DFT results

Compound & Symmetry & System & Theory & Remark & Result & measured \\
\hline
rhombohedral HgPbF6 & No. 148 & - & r2SCAN+rVV10 & - & largest principal effective mass of holes 3.45 m_0; VB1–VB2 splitting at the VBM 0.00 eV; smallest splitting between the lowest and next conduction bands near the conduction band minimum 4.31 eV; minimum energy spacing between the highest and second-highest valence bands near the band edge 0.00 eV & - \\
SnSiS4 & C2/m & (11-1) surface & r2SCAN+rVV10 & - & γ_surf 0.30 J/m^2 & - \\
C in GaN & - & - & VASP (PBE+U) & - & energy of the defect level above the VB edge 0.8810 eV; Eb (hole capture) 0.205 eV; radiative capture coefficient Cn 0.485 10⁻¹³ cm³/s & - \\
tetragonal ZnIn2Te4 (zinc indium telluride) & No. 82 & (100) facet & r2SCAN+rVV10 & - & VBM depth below vacuum (semi-local functional) 5.73 eV; semi-local DFT electron affinity (EA) 4.28 eV & - \\
trigonal KAlMo2O8 (potassium aluminium molybdate) & No. 164 & - & PBE0 & - & cell volume per atom 16.1 Å³ per atom & - \\
Pt/Ru(0001) at 180 °C and 10000 Pa & - & - & RPBE & - & lowest ΔE for place exchange with the second layer 0.93 eV; activation energy of the reaction between O and H atoms 0.73 eV; ΔE‡(OH + H) 0.31 eV & - \\
orthorhombic UAl4 (uranium tetraaluminide) & No. 74 & - & r2SCAN & - & cell volume per atom 19.0 Å³ per atom & - \\
monoclinic Ni3Co5Si4 & No. 6 & - & PBEsol & - & ρ_calc 7.78 g/cm³; DOS at EF 0.83 per eV per atom & - \\
tetragonal Pd6LaCa & No. 123 & - & r2SCAN & - & cell volume per atom 17.9 Å³ per atom & - \\
hexagonal CrLaGe3 & No. 194 & - & r2SCAN & - & net magnetic moment μ 0.00 μ_B/atom & saturation moment per atom = 0.25 μB (hexagonal) \\
Y5H7Se4 & R3m & - & r2SCAN+rVV10 & - & ΔHf -1.43 eV/atom & - \\
monoclinic Ca2Sr4Se3Cl6 & No. 12 & - & r2SCAN+rVV10 & - & ΔHf -2.65 eV/atom & - \\
B2 NiZr & - & (110) facet, without spin polarization & r2SCAN & - & work function φ 3.67 eV & - \\
rhombohedral YEu2O4Br & No. 166 & - & r2SCAN & the magnetic order is undecided & max. atomic moment 5.90 Bohr magnetons; volume magnetization μ0M 1.02 T; min(E_non-FM) − EFM 1 meV per magnetic atom & - \\
Y2Ni2Pb & Cmmm & (041) surface, no spin & r2SCAN+rVV10 & - & work function φ 3.62 eV & - \\
rhombohedral NaAs4O6Cl & No. 160 & - & HSE06 & - & theoretical bandgap energy 4.68 eV & - \\
GaSb containing 10^20.58 Be atoms/cm³, grown at 700 °C and anion richness 0.6 (0 = anion-poor, 1 = anion-rich) & - & - & VASP (PBEsol with hybrid band edges) & - & log10 hole carrier concentration (cm-3) 20.56; acceptor transition level relative to the VBM 0.0101 eV & - \\
hexagonal PtBa & No. 194 & (10-12) facet & PBE & - & work function φ 2.50 eV & - \\
CuGaSe2, doped with 10^16 cm⁻³ Li and 10^20.7 cm⁻³ Ag, grown at 930 °C with anion share 1 and copper share 0.8 and 10^−2 bar of hydrogen, annealed at 400 °C & - & - & HSE (33% exact exchange) defect energies with mass action & - & log10 of the compensating charge concentration in cm⁻³ 17.7; chemical potential excess over saturation -0.147 eV & - \\
cubic YBaS2 & No. 227 & - & r2SCAN & - & ΔHf -2.32 eV/atom & - \\
monoclinic Os6Mg15Sb2H36 & No. 6 & - & r2SCAN & - & net magnetic moment μ 0.00 μ_B/atom & - \\
monoclinic Sn4Pb5Te10 & No. 12 & - & PBEsol & - & ΔHf -0.28 eV/atom & - \\
SnSe containing 10^16.3 Na atoms/cm³, grown at 400 °C and anion richness 1 (0 = anion-poor, 1 = anion-rich) & - & - & VASP (PBEsol with hybrid band edges) & in holes, at the solubility limit & doping limit in cm⁻³ (log10) 19.78 & - \\
ScNi4Al8 & I4/mmm & - & r2SCAN & - & theoretical bandgap energy 0.00 eV & - \\
Ta4NbC4H & I4/m & - & r2SCAN & - & net magnetic moment μ 0.00 μ_B/atom & - \\
CaRuSi3 & I4mm & (112) surface & r2SCAN & - & γ_surf 1.24 J/m^2 & - \\
hexagonal K2ZrO3 (potassium metazirconate) & No. 193 & (11-22) facet, same facet, different termination & r2SCAN & - & γ_surf 0.73 J/m^2 & - \\
wolframite-type gallium orthotantalate & No. 13 & - & r2SCAN & - & net magnetic moment μ 0.00 μ_B/atom & - \\
cubic Ni8Lu5La3 & No. 221 & - & r2SCAN & - & ΔHf -0.28 eV/atom & - \\
tetragonal AlNi2Mg2 & No. 139 & - & PBEsol & - & ρ_calc 4.41 g/cm³; DOS at EF 0.48 per eV per atom & - \\
orthorhombic Ti2PbBaO6 & No. 38 & - & r2SCAN+rVV10 & - & ρ_calc 7.00 g/cm³; decomposition energy (negative if stable) 2 meV atom⁻¹; cohesive energy (E_coh) 6.27 eV/atom & - \\
−2.5%-strained InP with one In atom knocked off its site & - & - & PBEsol Born-Oppenheimer dynamics & - & atomic displacement threshold energy (Ed) 11.0 eV & - \\